Calculations on PoS2 (space group R-3m, #166) with HSE06, on the structure from r2SCAN+D4, of the electrons alone, at long wavelengths yield a birefringence in HSE06 of 1.368 and a refractive index in HSE06 of 3.353.
Calculations on Na3Li2SbO5 (space group C2/m, #12) with hybrid DFT (HSE06) yield a calculated band gap of 4.0 eV.
With hybrid DFT (HSE06), we obtain for ZnBe2N2 (space group P-3m1, #164) a formation energy of -0.7 eV/atom.
Calculations on zirconium silicon selenide (space group P4/nmm, #129) (spin-orbit: if heavy) with DFT (r2SCAN) yield a phonon-limited resistivity at 300 K along the best direction in r2SCAN, with any correction for spin-orbit coupling of 14.90 μΩ cm, a ratio of the highest to the lowest resistivity by direction in r2SCAN, with any correction for spin-orbit coupling of 3.97, a phonon-limited resistivity at 77 K by Ziman's formula in r2SCAN, with any correction for spin-orbit coupling of 1.97 μΩ cm, a rise of the phonon-limited resistivity with temperature at 300 K in r2SCAN, with any correction for spin-orbit coupling of 0.401 % per K, a Drude lifetime of the electrons at 300 K in r2SCAN, with any correction for spin-orbit coupling of 57.3 fs and a plasma energy in r2SCAN, with any correction for spin-orbit coupling of 2.07 eV.
With r2SCAN+rVV10, we obtain for Ba3Sb (space group Cmcm, #63) (NSP calculation) a formation energy of -0.8 eV/atom.
With Meep, on r2SCAN+U with the gap of HSE06, we obtain for NiPdRh2O6 (space group R3, #146) a wire-grid extinction ratio at 365 nm of 28.4 dB and a wire-grid transmittance at 365 nm of 66 %.
With DFT (r2SCAN), we obtain for Au4Zn3Al (space group R-3m, #166) a volume of 16 Å³/atom.
With DFT (r2SCAN), we obtain for the NiAlSi(311) surface (space group Cmce, #64) (NSP calculation) a surface energy of 1.6 J/m2.
Calculations on KCu3S2 (space group P-3m1, #164) with hybrid DFT (HSE06) yield a calculated band gap of 2.2 eV. In the lab, KCu3S2 (C2/m) shows a band gap of 1.46 eV (powder, UV-vis absorption).
Calculations on CuScS2 (space group P3m1, #156) (temperature: 300) with Boltzmann equation in PET-MAD, on a structure that the potential relaxed and DFT didn't yield a mean lattice thermal conductivity at 300 K by the Boltzmann equation in a learned potential of 4.43 W/(m K), a lattice thermal conductivity in its best direction at 300 K by the Boltzmann equation in a learned potential of 4.77 W/(m K), a lattice thermal conductivity in its worst direction at 300 K by the Boltzmann equation in a learned potential of 3.75 W/(m K), a ratio of the best direction's lattice thermal conductivity to the worst's at 300 K by the Boltzmann equation in a learned potential of 1.27, a mean lattice thermal conductivity with one isotope of each element at 300 K by the Boltzmann equation in a learned potential of 4.45 W/(m K) and a mean width of the phonons, as a share of their frequency, at 300 K by the Boltzmann equation in a learned potential of 2.96 %.
Calculations on orthorhombic sodium tantalate (space group Pnma, #62) with DFT (r2SCAN) yield a formation energy of -2.9 eV/atom. As measured, it has a formation enthalpy of -1378 kJ/mol (orthorhombic perovskite, powder, 298 K, oxide melt solution calorimetry with thermochemical cycle).
With hybrid DFT (HSE06), we obtain for TlDySe2 (space group R-3m, #166) (remark: 4f levels left out) a calculated least direct gap of 2.53 eV and a calculated band gap with spin-orbit coupling of 1.61 eV.